First-principles data

Compound; Symmetry; System; Method; Remark; Formation enthalpy [eV atom⁻¹]; lab value
orthorhombic TaWSe4; Pmmn, No. 59; atomically thin sheet, 1 layer; DFT (LDA); doubtful: it includes the strain energy of another functional's geometry; -0.6; -
orthorhombic Lu3TaO7; C222_1, No. 20; -; DFT-PBEsol; -; -3.4; -
monoclinic Ta2NbGe3Si3; C2, No. 5; -; DFT-PBE; -; -0.4; -
Pt2SSe2Te; Pm; -; DFT (LDA); doubtful: it includes the strain energy of another functional's geometry; -0.4; -
triclinic MgCd2ZnTeS3; P1, No. 1; -; DFT-PBEsol; -; -0.7; -
monoclinic GeSeS; Cc, No. 9; -; DFT-PBEsol; doubtful: it includes the strain energy of another functional's geometry; -0.3; -
triclinic Ga2BSbP2; P1, No. 1; -; DFT-r2SCAN; doubtful: it includes the strain energy of another functional's geometry; -0.2; -
orthorhombic HfTiV2O8; Immm, No. 71; -; DFT-r2SCAN; doubtful: it includes the strain energy of another functional's geometry; -3.1; -
monoclinic SnGeSi8C10; Pm, No. 6; -; SCAN; doubtful: it includes the strain energy of another functional's geometry; -0.1; -
rhombohedral GeBi2Te4; R3m, No. 160; -; vdW-DF-C09; doubtful: it includes the strain energy of another functional's geometry; -0.2; GeBi2Te4 (R-3m): formation enthalpy -114 kJ/mol
trigonal In3NP2; P3m1, No. 156; -; r²SCAN+D4; -; -0.1; -
monoclinic CdIn2Se2S2; C2, No. 5; -; MACE-MPA-0+D3(BJ) (machine-learned potential); -; -0.6; -
trigonal K2PtF6; P-3m1, No. 164; -; DFT-PBE; -; -2.2; formation enthalpy -2055 kJ/mol (at 298 K, by solution calorimetry)
orthorhombic MgGeAs2; Pna2_1, No. 33; -; SCAN; doubtful: it includes the strain energy of another functional's geometry; -0.3; -
tetragonal TlInTe5; I-4, No. 82; -; MACE-MPA-0 (machine-learned potential); -; -0.2; -
MnFeSe2; P-4m2; -; PET-OMat-S (machine-learned potential); doubtful: it includes the strain energy of another functional's geometry; -0.3; -